First-principles data

We ran r²SCAN on hexagonal Mn2NiCuAs2 (P-62m, No. 189) and found that its maximum on-site magnetic moment is 3.94 Bohr magnetons, its spontaneous magnetization is 0.00 T, its absolute DOS spin polarization at E_F is 0.0 % and its energy advantage of parallel spin alignment over the best alternative arrangement is -113 meV per magnetic atom. We ran r²SCAN+rVV10 on orthorhombic FeTe (Cmme, No. 67) and found that its calculated minimum direct band gap is 0.48 eV. When FeHPO3 (Pmn21) is calculated with r²SCAN+U, the crystal density is 3.01 g cm⁻³. When KAu4In2 (I4/mcm) is calculated with PBE, the heat of formation is -0.29 eV per atom. When tetragonal Mg7NiO8 (P4/mmm, No. 123) is calculated with r²SCAN+U, the heat of formation is -2.83 eV per atom. When Fe2Mo3O8 (Cm) is calculated with r²SCAN+U, the heat of formation is -1.68 eV per atom. We ran HSE06 on tetragonal Li2SrSnS4 (I-42m, No. 121) and found that its calculated energy gap is 3.65 eV. As measured, it has a band gap of 3.1 eV (powder, optical absorption edge). When monoclinic Sr2GeTcO6 (P2/c, No. 13) is calculated with r²SCAN, the heat of formation is -2.42 eV per atom.